DFT-r2SCAN run on sodium aluminium diphosphate in #14 finished: V/N = 10.9 A^3/atom [observed: volume 10.93 Å³/atom (diffraction)]
r2SCAN+rVV10 run on CuCaBaTe3 in #63 finished: electronic density of states at the Fermi level N(E_F) = 0.53 per eV per atom